{"formula": "MnNiP2S6", "sg": "C2", "xc": "r²SCAN+rVV10", "largest spin moment on one atom [μB]": 4.321}
{"formula": "KNiP3O9", "sg": "R3", "xc": "DFT-PBE", "largest spin moment on one atom [μB]": 1.641}
{"formula": "MnCrO4", "case": "nanosheet, on the lattice of FeCrO4", "xc": "DFT-PBEsol", "remark": "doubtful", "largest spin moment on one atom [μB]": 2.799}
{"formula": "V8RuSn4Si2", "sg": "I-42m", "xc": "DFT-PBE", "largest spin moment on one atom [μB]": 0.000}
{"formula": "SrMnO3", "sg": "P63/mmc", "xc": "DFT (r2SCAN)", "largest spin moment on one atom [μB]": 2.800, "experiment": "SrMnO3 (Pm-3m): ordered moment 2.6 μB (for Mn, 77 K, neutron diffraction)"}
{"formula": "NiAs2O6", "sg": "P-31m", "xc": "DFT-PBE", "largest spin moment on one atom [μB]": 1.656, "experiment": "ordered moment 2.11 μB (for Ni, neutron powder diffraction)"}
{"formula": "GdV6Ge4Si2", "sg": "P6/mmm", "xc": "PBE+U", "largest spin moment on one atom [μB]": 6.900}
{"formula": "VSn2PtS8", "case": "nanosheet, +1.6% biaxial strain in its plane", "xc": "hybrid DFT (HSE06)", "largest spin moment on one atom [μB]": 1.069}